Calculated properties

crystal & symmetry & system & measured & functional & remark & result \\
\hline
ScSbSeTe2 & - & sheet, +2% biaxial strain in its plane & - & DFT-PBEsol & - & reciprocal of the direction-averaged inverse hole effective mass 0.209 mₑ; elastic strain energy 5.884 meV atom⁻¹; mean in-plane stress (σ$_{xx}$ + σ$_{yy}$)/2 (negative in compression) 1.563 N/m \\
NaCl-type CsBr & - & at 3 GPa & CsBr (Pm-3m) at ambient pressure: band gap = 7.3 eV & DFT-PBEsol & - & calculated VBM–CBM gap 4.63 eV \\
La3V2B3C3 & P63/m & - & - & DFT-PBE & - & formation energy -0.31 eV atom⁻¹ \\
ZnGeN2 & R3m & -1.6% biaxial strain in the (0001) plane & - & PET-OMAD-S (machine-learned potential) & - & elastic strain energy 6.685 meV atom⁻¹; avg. in-plane stress (+ = tension) -5.910 GPa \\
TiO2 & Pnma & - & TiO2 (P42/mnm): volume = 10.41 Å³/atom (diffraction) & GFN1-xTB (tight binding) & doubtful: it relaxed to a cell whose proportions differ from the given one's by over 8% & volume 14.8 Å^3/atom \\
In4Ga4SSe7 & Pm & -2.4% uniaxial strain along [010] & - & PBE+D3(BJ) & - & volume 26.2 Å^3/atom \\
O6 Pb1 Sr1 Ti2 & P4/mmm & -2% biaxial strain in the (001) plane & - & DFT-r2SCAN & - & reciprocal of the direction-averaged inverse hole effective mass 0.771 mₑ; elastic strain energy 11.87 meV atom⁻¹; avg. in-plane stress (+ = tension) -8.211 GPa \\
Hf2Zr2C3N & R-3m & -3.6% biaxial strain in the (0001) plane, other dimensions held & - & SevenNet-l3i5 (machine-learned potential) & - & elastic strain energy 62.67 meV atom⁻¹; avg. in-plane stress (+ = tension) -23.61 GPa \\
Cr1 Mo1 N4 W2 & P3m1 & - & - & DFT-r2SCAN & - & lattice parameter a 2.818 angstrom; c-axis length 22.34 angstrom; mass per unit volume 12.35 g/cm3; average nearest-neighbor distance ⟨d$_{NN}$⟩ 2.118 angstrom \\
Ba3P & P63/mcm & - & - & AM05 & - & formation energy -0.51 eV atom⁻¹ \\
Au1 Cu1 Sb2 & Cmmm & on the lattice of AgSb2Au & - & DFT-PBE & - & calculated VBM–CBM gap 0.00 eV \\
Al1 N1 Zr3 & Pm$\bar{3}$m & - & - & DFT-PBEsol & - & calculated VBM–CBM gap 0.00 eV \\